Computed values

MnFeCoNi5 in Pmm2 by PBE (remark: doubtful: it includes the strain energy of another functional's geometry) => formation energy -0.08 eV per atom
CdPbS2 in P-4m2 by LDA => formation energy -0.46 eV per atom
In2NP in R3m by MACE-MPA-0 (machine-learned potential) => formation energy 0.04 eV per atom
beta-caesium lead triiodide by PBEsol => formation energy -1.18 eV per atom [measured: CsPbI3 (Pnma): formation enthalpy -538.9 kJ/mol, or -1.117 eV/atom (solution calorimetry in DMSO)]
Sc2O2Se in I4/mmm by LDA => formation energy -3.20 eV per atom
L12 Ni3Pd in Pm-3m, spins ferromagnetic by PBEsol => formation energy 0.03 eV per atom
C5Si3 in P3m1 by r2SCAN (remark: doubtful: it includes the strain energy of another functional's geometry) => formation energy 0.52 eV per atom
Mg4CuSe5 in I4/mmm by SevenNet-0 (machine-learned potential) => formation energy -0.94 eV per atom
Mn3WSb4 in P2/m by PBEsol => formation energy 0.17 eV per atom
La2FeTiO6 in P4/mmm by PBE => formation energy -2.80 eV per atom
HfZrNb2O8 in C2/m by WC (remark: doubtful: it includes the strain energy of another functional's geometry) => formation energy -3.13 eV per atom
Sn3ZrSe8 in P-3m1 by PBE+D3(BJ) => formation energy -0.61 eV per atom
Pb2ZrNbO6 in P4/mmm by PBE => formation energy -2.20 eV per atom
CoNi2Si6 in I4/mmm by PW91 => formation energy -0.40 eV per atom
SiGe9 in R3m by PBE (remark: doubtful: it includes the strain energy of another functional's geometry) => formation energy 0.03 eV per atom
Nb2WCN2 in Imm2 by vdW-DF-cx (remark: doubtful: it includes the strain energy of another functional's geometry) => formation energy -1.08 eV per atom
Ti2NbN3 in C2/m, C2/m chemical order, 50% hetero-pairs by rev-vdW-DF2 (remark: doubtful: it includes the strain energy of another functional's geometry) => formation energy -1.70 eV per atom
SiPSe3 in C2/m by WC (remark: doubtful: it includes the strain energy of another functional's geometry) => formation energy -0.10 eV per atom
Al2AsSb in P-4m2 by PBE => formation energy -0.31 eV per atom
Ga3AsSb2 in P3m1 by SCAN (remark: doubtful: it includes the strain energy of another functional's geometry) => formation energy -0.19 eV per atom
Pb2OSe in P-4m2 by LDA => formation energy -0.45 eV per atom
TaSnS2 in P63/mmc by revTPSS (remark: doubtful: it includes the strain energy of another functional's geometry) => formation energy -0.89 eV per atom
Ni3Fe in Fm-3m by MACE-MPA-0 (machine-learned potential) => formation energy 0.03 eV per atom
ZrNbSi2 in P21/m by PBE (remark: doubtful: it includes the strain energy of another functional's geometry) => formation energy -0.74 eV per atom